Simulation summary

We ran WC on L21 LaCu2In (-3% strain applied along the [111] axis) and found that its volume is 19.1 Å³/atom. In experiments on unstrained LaCu2In (Fm-3m), the volume is 20.04 Å³/atom (diffraction).
We ran PET-OMAD-S (machine-learned potential) on Ge3Si [P-6m2] (-2% uniaxial strain along [0001]) and found that its volume is 21.7 Å³/atom.
We ran PBEsol on GeTeSe4 [Cmmm] and found that its volume is 26.3 Å³/atom.
We ran PBEsol on LiFeP [P4/nmm] (+1.5% uniaxial strain along [001]) and found that its volume is 13.0 Å³/atom.
When CsAuSe [Cmcm] (+2.4% strain applied along the [100] axis) is calculated with PBE, the volume is 40.3 Å³/atom. Measurements on unstrained CsAuSe (Cmcm) find a volume of 35.34 Å³/atom (diffraction).
When wurtzite SiC (+2.4% strain applied along the [1-100] axis) is calculated with EDIP (force field), the volume is 10.5 Å³/atom. In the lab, unstrained SiC (P63mc) shows a volume of 10.34 Å³/atom (diffraction).
We ran AM05 on La2YScO6 [P3m1] and found that its volume is 14.0 Å³/atom.
When alpha-Zn3P2 (biaxially strained by -1% in the (100) plane) is calculated with PBEsol, the volume is 17.7 Å³/atom. In the lab, unstrained Zn3P2 (P42/nmc) shows a volume of 18.59 Å³/atom (diffraction).
When Se [P3121] (+2% strain applied along the [11-20] axis) is calculated with LDA, the volume is 23.1 Å³/atom. In the lab, unstrained Se (P3121) shows a volume of 27.26 Å³/atom (diffraction).
We ran SevenNet-l3i5 (machine-learned potential) on NbTaCSi [R3m] and found that its volume is 14.1 Å³/atom.
We ran PBEsol on TiMn3O6 [R3] and found that its volume is 10.0 Å³/atom.
When CaCo2Se4 [Fd-3m] is calculated with PBEsol+U, the volume is 21.6 Å³/atom.